monoclinic Tl2SnPbS3 (Cm)
functional: r2SCAN+rVV10+SOC
calculated bandgap: 0.25 eV

wurtzite zinc telluride (P6_3mc), +1.2% shear strain between [11-20] and [0001]
functional: DSH
calculated bandgap: 2.52 eV
lab value: ZnTe (P63mc): band gap = 2.3 eV (nanostructure, micro-photoluminescence of single nanowires at room temperature)

monoclinic Fe2O5 (C2/m)
functional: DFT-PBEsol
remark: not the ground state
calculated bandgap: 0.00 eV

rhombohedral Cs2H6GeO6 (R-3)
functional: DFT-HSE06
calculated bandgap: 5.87 eV